With DFT-PBEsol, we obtain for Hf2WN3 (Immm) a bulk modulus B of 310 GPa.

Calculations on In2Ga3BSb6 (Pmm2) with DFT-PBEsol yield a DOS within ~0.4 eV of E_F of 0.101 states/eV per atom.

With DFT (LDA), we obtain for monoclinic Pb3ZnSTe2Se (Pm, no. 6) an electron effective mass of 0.18 m_0.

Calculations on hexagonal VCoSi (vanadium cobalt silicide) (P-62m, no. 189) with DFT-PBEsol yield a cell volume per atom of 11.7 Å3/atom. When VCoSi (Pnma) is measured, the volume is 12.23 Å³/atom (293 K, diffraction).

Calculations on monoclinic AlInSi2O7 (C2, no. 5) with DFT-PBEsol yield a cell volume per atom of 10.7 Å3/atom.

With DFT (LDA), we obtain for hexagonal CrGeN2 (P63/mmc, no. 194) (remark: doubtful: it includes the strain energy of another functional's geometry) an E_f of -0.33 eV atom⁻¹.

With HISS+SOC, we obtain for orthorhombic BeCdPo2 (Pmn21, no. 31) an electron effective mass of 0.04 m_0.

With DFT-PBEsol, we obtain for tau-MnAl (P4/mmm, no. 123) (remark: without LO-TO splitting) a highest optical phonon frequency at Γ of 345 cm^-1.

Calculations on rhombohedral NaAlHf2O6 (sodium aluminum hafnium oxide) (R3, no. 146) with r2SCAN+rVV10 yield a cell volume per atom of 11.4 Å3/atom.

Calculations on trigonal TiSnPtS6 (titanium tin platinum sulfide) (P3m1, no. 156) (+3.6% [1-100]/[11-20] shear strain) with PET-MAD-S 1.6+D3(BJ) (machine-learned potential) yield a lowest zone-center optical phonon frequency (negative if imaginary) of 27.72 cm^-1.

Calculations on cubic Sr2TiPbO6 (strontium titanium lead oxide) (Fm-3m, no. 225) with hybrid DFT (HSE06) yield a theoretical direct band gap of 3.488 eV and a hole conductivity effective mass (directional harmonic mean) of 1.136 m_0.

With DFT-PBEsol, we obtain for hexagonal ordered SrCuSi0.5Ge0.5 (P-6m2, no. 187) an elastic constant C33 of 89.71 GPa, an elastic constant C44 of 31.96 GPa, a Poisson's ratio (Hill) of 0.292, a polycrystalline longitudinal elastic wave velocity v_l of 4.503 km s⁻¹, a transverse elastic wave velocity in the polycrystal of 2.440 km s⁻¹ and a Debye temperature from elastic wave velocities of 287.7 K.

Calculations on tetragonal Mg-Cu-Al compound Mg3Cu4Al (P4/mmm, no. 123) (fixed Mg3Rh4Al cell) with DFT-PBEsol yield a DOS within ~0.2 eV of E_F of 0.266 states/eV per atom.

With PBEsol+SOC, we obtain for RhPd2Sn (P4/mmm) a DOS within ~0.2 eV of E_F of 0.989 states/eV per atom.

Calculations on tetragonal Zr-Ti-Ru compound ZrTi2Ru3 (P4/mmm, no. 123) with DFT-PBEsol yield a bulk modulus B of 219 GPa.

With DFT (r2SCAN), we obtain for cubic Ba2SrWO6 (barium strontium tungsten oxide) (Fm-3m, no. 225) a cell volume per atom of 16.0 Å3/atom.

With DFT-PBEsol, we obtain for monoclinic Au2Te2S (C2/m, no. 12) a DOS within ~0.2 eV of E_F of 0.265 states/eV per atom, a Hill shear modulus of 7.25 GPa, a Young's modulus (Voigt–Reuss–Hill average) of 19.71 GPa, a Poisson's ratio (Hill) of 0.359, a polycrystalline longitudinal elastic wave velocity v_l of 1.939 km s⁻¹ and a transverse elastic wave velocity in the polycrystal of 0.909 km s⁻¹.

With SCAN, we obtain for trigonal ordered In0.5Ga0.5Bi (P3m1, no. 156) a DOS within ~0.2 eV of E_F of 0.095 states/eV per atom.

With DFT-PBEsol, we obtain for hexagonal Ba-Ag-Bi compound BaAgBi (P63/mmc, no. 194) a lowest zone-center optical phonon frequency (negative if imaginary) of 29.69 cm^-1.

Calculations on LaZnAl (Imma) with hybrid DFT (HSE06) (remark: doubtful: it includes the strain energy of another functional's geometry) yield an E_f of -0.47 eV atom⁻¹.

Calculations on Ta2CAs (R3m) with PET-MAD-S 1.6 (machine-learned potential) yield a cell volume per atom of 14.1 Å3/atom.

With DFT (r2SCAN), we obtain for rhombohedral ordered SnS0.25Te0.75 (R-3m, no. 166) (uniaxially strained by +2% along [11-20], zero transverse strain) (remark: without LO-TO splitting) a highest optical phonon frequency at Γ of 177 cm^-1.

With GAM, we obtain for LaGaO3 (P63/mmc) (remark: doubtful: it includes the strain energy of another functional's geometry) an E_f of -2.36 eV atom⁻¹.

Calculations on tetragonal CsLiO (cesium lithium oxide) (P4/nmm, no. 129) with PET-OMat-S (machine-learned potential) yield a Hill shear modulus of 8.65 GPa, a Young's modulus (Voigt–Reuss–Hill average) of 21.22 GPa, an elastic constant C11 of 70.58 GPa, an elastic constant C12 of 8.02 GPa, an elastic constant C13 of 1.05 GPa and an elastic constant C33 of 8.06 GPa.